Calculated properties

According to PET-OMat-S (machine-learned potential), δ′-Ti₂N (I4₁/amd) (+1.5% biaxial strain in the (001) plane) has a total energy per atom referenced to zero strain of 7.847 meV/atom and a mean biaxial stress (tension positive) of 6.246 GPa.

At the PBE level, rhombohedral MgGeTi₂O₆ (R3) shows a cell parameter a of 5.198 angstrom, a c lattice constant of 14.44 angstrom, a density of 4.254 g/cm^3 and a mean nearest-neighbour distance of 1.944 angstrom.

According to PBEsol, monoclinic Zn₂Te₃O₈ (C2/c) (+1% biaxial strain in the (001) plane) has a volume of 14.7 Å^3/atom. As measured, unstrained Zn2Te3O8 (C2/c) has a volume of 14.82 Å³/atom (diffraction).

At the PBE level, tetragonal HfZrSiGeO₈ (I-4) shows a cell parameter a of 4.837 angstrom, a c lattice constant of 10.63 angstrom, a density of 6.654 g/cm^3, a mean nearest-neighbour distance of 1.800 angstrom, a smallest first-neighbour distance of germanium of 1.786 angstrom and a d_max from Ge to its first coordination shell of 1.786 angstrom.

According to PBE+D3, monoclinic CdZnGa₄O₈ (C2/m) has a computed band gap Eg of 0.73 eV.

At the r2SCAN level, monoclinic KCo₃F₇ (C2/c) shows a net magnetic moment μ of 0.82 μ_B/atom.

At the r2SCAN level, rhombohedral ordered Sc₀.₅In₀.₅N (R-3m) shows a ΔHf of -1.06 eV/atom.

At the r2SCAN level, orthorhombic AuCu₃Sn₄ (Pmma) (+2% biaxial strain in the (001) plane, other dimensions held) shows a mean nearest-neighbour distance of 2.698 angstrom, a smallest first-neighbour distance of gold of 2.670 angstrom and a d_max from Au to its first coordination shell of 2.961 angstrom.

According to LDA, trigonal W₃ReS₄Se₄ (P3m1) has an electronic density of states near the Fermi level (within about 0.4 eV) of 0.233 states/eV per atom.

At the PBEsol level, a 2D slab of GeS₂ (+3% uniaxial strain in its plane, at right angles to a shortest lattice vector, other dimensions held) shows a total energy per atom referenced to zero strain of 7.685 meV/atom and a σ2D (uniaxial, tensile positive) of 2.199 N/m.

According to HSE06@PBE, tetragonal BaSrZr₂O₆ (P4/mmm) has a computed band gap Eg of 5.12 eV.

According to AM05, cubic ThC₁₂ (Fm-3m) has a ΔHf of 1.77 eV/atom.

According to PBE, tetragonal Pb₂TiRuO₆ (P4/mmm) has an electronic density of states near the Fermi level (within about 0.2 eV) of 0.362 states/eV per atom, a spin polarization near the Fermi level of 21.01 % and a max. atomic spin moment ms of 0.422 μ_B.

According to PBE, SrLuCuS3 (Cmcm) has a volume of 21.4 Å^3/atom. Measurements on it find a volume of 21.15 Å³/atom (298 K, diffraction).

According to PBE+D3(BJ), MgCl2 (P-4m2) has a bulk modulus B0 of 15 GPa.

According to r2SCAN, Mg2CdCaSe4 (Cm) (+2% biaxial strain in the (001) plane) has a d_max from Mg to its first coordination shell of 2.664 angstrom and a strain perpendicular to the (001) plane of -2.538 %.